Task: estimate the PBE result for NbTa5C6 (Pmmm) (biaxial ε∥ = -1.5%, (001) plane).
Answer: lattice constant a 3.115 angstrom, unit cell dimension b 4.416 angstrom, unit-cell parameter c 9.593 angstrom, mass per unit volume 13.46 g cm⁻³, nearest-neighbor distance averaged over all atoms 2.208 angstrom and shortest C nearest-neighbour distance 2.208 angstrom

Task: estimate the PBE result for SnPbCs2Cl6 (P4/mmm).
Answer: direction-averaged hole mass mh (harmonic mean) 0.159 m_e, Voigt–Reuss–Hill shear modulus 9.91 GPa, modulus of elasticity (Hill average) 25.82 GPa, single-crystal elastic constant C11 49.50 GPa and single-crystal elastic constant C12 8.11 GPa

Q: What does r2SCANh give for TiO2-II?
A: The calculated min. direct gap is 3.945 eV.
Experiment gives TiO2 (anatase, I41/amd) a smallest direct gap of 3.5 eV.

Task: estimate the MACE-MPA-0 (machine-learned potential) result for TlGaTe2 (P4/mmm).
Answer: ΔEf -0.09 eV per atom

Task: estimate the PBE result for Al2ScInN4 (P3m1).
Answer: wavenumber of the lowest-lying optical phonon at the Brillouin zone centre (negative if imaginary) 84.94 1/cm and average high-frequency dielectric constant 5.861

Q: What does LDA give for AgRbF3 (Pm-3m)?
A: The mean atomic volume is 15.4 A^3/atom.
Experiment gives AgRbF3 (I4/mcm) a volume of 16.94 Å³/atom (diffraction).

Q: What does MACE-MPA-0 (machine-learned potential) give for In3Sc2YN6 (Cm)?
A: The wavenumber of the lowest-lying optical phonon at the Brillouin zone centre (negative if imaginary) is 84.53 1/cm.

Q: What does WC give for MgCdNiO3 (Cmc21) (on the lattice of MgCdZnO3)?
A: The magnetization M is 0.34 μ_B/atom.

Q: What does r²SCAN give for SnLiO3 (P4mm)?
A: The mean atomic volume is 13.2 A^3/atom.

Q: What does HSE06@PBE give for CsRbSCl6 (I-4m2)?
A: The calculated VBM–CBM gap is 3.03 eV.

Q: What does PBEsol give for FeCo (R-3m) (on the lattice of FePd)?
A: The calculated VBM–CBM gap is 0.00 eV.
Measurements on unstrained FeCo (phase not stated) find a band gap of 0 eV (metallic, no gap).

Task: estimate the PBEsol result for CdNa6Br8 (Fm-3m).
Answer: ΔEf -1.54 eV per atom

Task: estimate the MACE-MPA-0 (machine-learned potential) result for Ba2RuTaO6 (P4/mmm).
Answer: mean atomic volume 14.0 A^3/atom

Task: estimate the optB88-vdW result for SiC (R3m).
Answer: mean atomic volume 15.5 A^3/atom
Measurements on SiC (P3m1) find a volume of 10.33 Å³/atom (diffraction).

Q: What does HSE06 give for Si3Ge5 (Pm)?
A: The calculated VBM–CBM gap is 0.86 eV.

Task: estimate the HSE06 result for a sheet of TiSSe.
Answer: ionization potential 6.95 eV

Q: What does SevenNet-l3i5 (machine-learned potential) give for rhombohedral YOF (R-3m)?
A: The mean atomic volume is 13.6 A^3/atom.
As measured, YOF (R-3m) has a volume of 13.10 Å³/atom (diffraction).

Task: estimate the r²SCAN result for Sn2CdMgO6 (R3) (+1.5% uniaxial strain parallel to [0001]).
Answer: mean atomic volume 12.2 A^3/atom

Task: estimate the PET-OMat-S (machine-learned potential) result for Cr4KCsAs4 (C2/m).
Answer: wavenumber of the lowest-lying optical phonon at the Brillouin zone centre (negative if imaginary) 59.15 1/cm

Q: What does PBE give for LiBF4 (P-43m)?
A: The Poisson's ratio from the Hill-averaged bulk and shear moduli is 0.312, the longitudinal sound speed in the polycrystalline material is 4.911 km s⁻¹, the polycrystalline transverse sound velocity is 2.566 km s⁻¹ and the θD from elastic constants is 391.9 K.

Task: estimate the PET-OMat-S (machine-learned potential) result for Ge9Si (I-4m2).
Answer: ΔEf 0.01 eV per atom

Task: estimate the PBEsol result for Ti2MoHfO8 (Cmmm).
Answer: mass per unit volume 6.205 g cm⁻³, nearest-neighbor distance averaged over all atoms 1.981 angstrom, lattice constant a 6.612 angstrom, unit cell dimension b 6.659 angstrom, unit-cell parameter c 6.055 angstrom and avg. NN distance at the Mo site (6 neighbors) 1.991 angstrom

Task: estimate the PBE result for TiZrPb2O6 (P4/mmm) (initialized in the P4/mmm phase).
Answer: mean atomic volume 13.6 A^3/atom

Task: estimate the PBE result for Te-I.
Answer: compression modulus 21 GPa
Experimentally, it has a bulk modulus of 22 GPa (trigonal).